Computed values

Within r2SCAN meta-GGA, AlBN2 [P-4m2, No. 115] (under biaxial strain of +0.75% in the (110) plane) is found to have a lowest optical phonon at the zone centre (negative if imaginary) of 439.9 cm⁻¹, a mean lattice thermal conductivity at 300 K of 89.53 W/(m K), a lattice thermal conductivity across the c axis at 300 K of 95.48 W/(m K), a lattice thermal conductivity along the c axis at 300 K of 77.65 W/(m K) and a mean lattice thermal conductivity at 300 K with a single isotope of each element of 91.83 W/(m K).
WV2 [I41/amd] was studied in PBEsol+SOC, where its density of states within about 0.4 eV of the Fermi level equals 0.709 states/eV per atom.
ZrNbAlC [P-3m1, No. 164] was studied in DFT (PBEsol), where its elastic constant C33 equals 263.0 GPa, its elastic constant C44 equals 118.4 GPa, its Poisson's ratio (Hill average) equals 0.213, its longitudinal speed of sound in a polycrystal equals 7.118 km/s, its transverse speed of sound in a polycrystal equals 4.297 km/s and its elastic Debye temperature equals 565.8 K.
Within PBE0, hexagonal BaBr2 [P-62m, No. 189] (+3% strain along [1-100], no Poisson relaxation) is found to have a calculated band gap of 5.6 eV.
Within r2SCAN meta-GGA, CsNaTeBr4Cl2 [C2, No. 5] is found to have a lowest optical phonon at the zone centre (negative if imaginary) of 14.60 cm⁻¹.
Within PBEsol+SOC, LiFeF6 [R-3] is found to have a net magnetic moment of 0.4 μB per atom.
SrCa2PbTe3Se [Pm, No. 6] was studied in r²SCAN-L, where its formation energy equals -1.6 eV per atom.
RbSrBiBr6 [P312, No. 149] was studied in optPBE-vdW, where its volume equals 41 Å³ per atom.
TiZr5C3 [R3, No. 146] was studied in DFT (PBEsol), where its formation energy equals -0.6 eV per atom.
Within r²SCAN+D3(BJ)-ATM, RbCdInF6 [P312, No. 149] (remark: doubtful) is found to have a hole mass (harmonic mean over directions) of 7.102 m_e.
SiC [P3m1, No. 156] (under biaxial strain of +1.5% in the (11-20) plane) was studied in r2SCAN meta-GGA (remark: without LO-TO splitting), where its highest zone-center phonon frequency equals 911 cm⁻¹. As measured, unstrained SiC (3-layer polytype, F-43m) has a highest zone-centre phonon of 795 cm⁻¹ (Raman).
AgLaTiO4 [P4/nmm, No. 129] was studied in N12, where its volume equals 14 Å³ per atom. In the lab, AgLaTiO4 (P4/nmm) shows a volume of 13.31 Å³/atom (diffraction).
ordered Si0.5Ge0.1Sn0.4 [R3m, No. 160] (external pressure of 1 GPa) was studied in DFT (PBEsol), where its volume equals 25 Å³ per atom.
Within DFT (PBEsol), HfAlSe [P4/nmm, No. 129] (remark: without LO-TO splitting) is found to have a highest zone-center phonon frequency of 404 cm⁻¹.
Within SG4, MgZrIrTl [F-43m, No. 216] is found to have a mean electron effective mass of 1.09 electron masses.
Within HSEsol, CaYAu2Ge2 [P-3m1, No. 164] is found to have a density of states within about 0.2 eV of the Fermi level of 0.425 states/eV per atom, a shear modulus (Hill average) of 44.49 GPa, a Young's modulus (Hill average) of 112.2 GPa, an elastic constant C11 of 184.8 GPa, an elastic constant C12 of 68.44 GPa and an elastic constant C13 of 50.16 GPa.